Computed values

Compound	Symmetry	Case	observed	Theory	Remark	Theoretical band gap [eV]
intermetallic Co3Ni3PdZn	P4mm, No. 99	-0.5% biaxial strain in the (110) plane	-	GGA-PBEsol	-	0.0
GeSnSeTe	P-6m2, No. 187	-	-	SCAN	-	0.5
intermetallic AgCd	P-6m2, No. 187	-	AgCd (Pm-3m): band gap = 0 eV (metallic, no gap)	revPBE	-	0.0
intermetallic TaNb3W4Mo4	Cm, No. 8	+3% uniaxial strain along [100]	-	r²SCAN	-	0.0
cubic CaTiO3	Pm-3m, No. 221	-	CaTiO3 (orthorhombic perovskite, Pnma): band gap = 3.5 eV	HSE	-	3.4
indium gallium aluminum phosphide InGaAlP3	P3m1, No. 156	-	-	GW (G0W0 from PBE)	-	1.9
ordered ZnS0.6Se0.4	R3m, No. 160	-	-	r2SCAN+D3(BJ)-ATM	-	2.1
ordered W0.5Mo0.5O3	Cmcm, No. 63	Cmcm order with 67% unlike pairs	-	PBE0@PBE	-	2.4
tungsten carbide W2C	Pbcn, No. 60	-	band gap = 0 eV (orthorhombic, metallic, no gap)	r2SCAN+SOC	-	0.0
2H-SiC	-	+1% uniaxial strain along [0001], other dimensions held	unstrained SiC (2H, P63mc): band gap = 3.35 eV (indirect)	HSE06@PBE	-	3.2
brucite MgH2O2	-	-	-	HSE06@PBE	-	6.4
WMo3S4Se4	P3m1, No. 156	-	-	HSE06@PBE	-	0.9
antifluorite Mg2Ge	Fm-3m, No. 225	-	band gap = 0.55 eV (cubic)	r2SCAN+D3(BJ)	-	0.4
Nb2N	P-31m	on the lattice of V2N	unstrained Nb2N (phase not stated): band gap = 0 eV (a metal, no gap)	r²SCAN	-	0.0
NiAs-type PtBi	-	at 4.5 GPa	PtBi (B8_1, P63/mmc) at ambient pressure: band gap = 0 eV (a metal, no gap)	r²SCAN	-	0.0
indium gallium aluminum phosphide InGa3Al2P6	P3m1, No. 156	-	-	HSE06@PBE	-	1.9
scandium gold iron oxide ScAu2FeO4	C2/m, No. 12	+1% biaxial strain in the (001) plane	-	PBE0	-	2.1
CrMoO6	P4/n	-	-	revPBE	doubtful	0.0
Ti3CN2	I4/mmm, No. 139	-	-	r2SCAN+rVV10	-	0.0
B2NP	P3m1	-1% biaxial strain in the (11-20) plane	-	LDA	-	0.2
GeSb2S2Te2	-	sheet, +0.8% biaxial strain in its plane	-	r²SCAN	-	0.9
ordered AlTe0.5Se0.5	-	sheet	-	PBE0@PBE	-	3.0
mercury zinc selenide Hg2ZnSe3	I-4m2, No. 119	-	-	r²SCAN	-	0.0
intermetallic NiCuSn2	P-3m1, No. 164	on the lattice of AuCuSn2	-	WC	-	0.0